Simulation summary

As measured, PbF2 (Fm-3m) has a highest zone-centre phonon of 257 cm⁻¹ (300 K, Raman scattering). Calculations on beta-PbF2 with vdW-DF-cx (remark: without LO-TO splitting) yield a top zone-centre optical mode of 250 cm-1. Experimentally, ZnS (F-43m) has a highest zone-centre phonon of 277 cm⁻¹ (Raman scattering at room temperature). With MS2, we obtain for zinc-blende ZnS (F-43m) (remark: without LO-TO splitting) a top zone-centre optical mode of 276 cm-1. Experimentally, CsBr (Pm-3m) has a highest zone-centre phonon of 76.39 cm⁻¹ (measured phonon dispersion). Calculations on CsCl-type CsBr with RPBE (remark: without LO-TO splitting) yield a top zone-centre optical mode of 37 cm-1. Experimentally, Cu2ZnSnSe4 (I-4) has a highest zone-centre phonon of 236 cm⁻¹ (powder, Raman). With r2SCAN+D4, we obtain for stannite Cu2ZnSnSe4 (remark: without LO-TO splitting) a top zone-centre optical mode of 231 cm-1. With B3LYP, we obtain for Nb2CAs MAX phase (P63/mmc) (remark: without LO-TO splitting) a top zone-centre optical mode of 585 cm-1. In experiments on Ag2MoO4 (Fd-3m), the highest zone-centre phonon is 873 cm⁻¹ (powder, micro-Raman). Calculations on Ag2MoO4 (Fd-3m) with revPBE+D3 (remark: D3 may have made this false; without LO-TO splitting) yield a top zone-centre optical mode of 843 cm-1. In the lab, CdCr2O4 (Fd-3m) shows a highest zone-centre phonon of 647 cm⁻¹ (cubic spinel, single crystal, 290 K, Raman scattering). With HSE06, we obtain for spinel CdCr2O4 (remark: without LO-TO splitting) a top zone-centre optical mode of 704 cm-1. In experiments on ZrO2 (monoclinic, P21/c), the highest zone-centre phonon is 757 cm⁻¹ (highest Raman-active mode, Raman spectroscopy). With HSE06, we obtain for cubic ZrO2 (Fm-3m) (remark: without LO-TO splitting) a top zone-centre optical mode of 580 cm-1. In the lab, InN (F-43m) shows a highest zone-centre phonon of 457 cm⁻¹ (film, Raman scattering). Calculations on wurtzite InN with revTPSS (remark: without LO-TO splitting) yield a top zone-centre optical mode of 553 cm-1. When KI (Fm-3m) is measured, the highest zone-centre phonon is 101 cm⁻¹ (film, far-infrared transmission). Calculations on rock-salt KI with revPBE+D3 (remark: without LO-TO splitting) yield a top zone-centre optical mode of 105 cm-1. Measurements on LiH (Fm-3m) find a highest zone-centre phonon of 592 cm⁻¹ (zone-centre TO phonon). Calculations on LiH (Fm-3m) with PET-OMAD, harmonic, on a structure that the potential relaxed and DFT didn't (remark: without LO-TO splitting) yield a top zone-centre optical mode of 546 cm-1. In the lab, LiCl (Fm-3m) shows a highest zone-centre phonon of 201 cm⁻¹ (film, far-infrared transmission). With r2SCAN+D4, we obtain for rock-salt LiCl (Fm-3m) (remark: without LO-TO splitting) a top zone-centre optical mode of 200 cm-1. Experimentally, CaSe (Fm-3m) has a highest zone-centre phonon of 168 cm⁻¹ (single crystal, infrared reflection). Calculations on B1 CaSe with r2SCAN+rVV10 (remark: without LO-TO splitting) yield a top zone-centre optical mode of 186 cm-1. Measurements on YbTe (Fm-3m) find a zone-centre TO phonon of 98 cm⁻¹ (IR). Calculations on YbTe (Fm-3m) with LDA (remark: without LO-TO splitting) yield a top zone-centre optical mode of 133 cm-1. Calculations on LiV3O8 (P21/m) with r2SCAN, harmonic (remark: without LO-TO splitting) yield a top zone-centre optical mode of 1063 cm-1. In the lab, HgTe (zinc blende, F-43m) shows a highest zone-centre phonon of 116 cm⁻¹ (film, 1.5 K, resonant Raman scattering). With revPBE+D3, we obtain for HgTe (F-43m) (remark: without LO-TO splitting) a top zone-centre optical mode of 112 cm-1. With vdW-DF2, we obtain for tetragonal Na3SbS4 (remark: without LO-TO splitting) a top zone-centre optical mode of 345 cm-1. With PBE, we obtain for NdGaO3 (Pnma) (remark: without LO-TO splitting) a top zone-centre optical mode of 632 cm-1. As measured, YVO4 (I41/amd) has a highest zone-centre phonon of 891 cm⁻¹ (powder, FT-Raman). With BLYP, we obtain for wakefieldite (YVO4) (remark: without LO-TO splitting) a top zone-centre optical mode of 858 cm-1. Experimentally, Li2IrO3 (C2/m) has a highest zone-centre phonon of 640 cm⁻¹ (powder, micro-Raman). With revPBE, we obtain for honeycomb Li2IrO3 (remark: without LO-TO splitting) a top zone-centre optical mode of 637 cm-1. Calculations on 1T-ZrSe2 with PBE (remark: without LO-TO splitting) yield a top zone-centre optical mode of 241 cm-1. With HSE06, we obtain for PtSe2 (P-3m1) (remark: it relaxed far from the starting structure; without LO-TO splitting) a top zone-centre optical mode of 243 cm-1. With HSE06+D3, we obtain for KEuGeS4 (P21) (remark: without LO-TO splitting) a top zone-centre optical mode of 436 cm-1.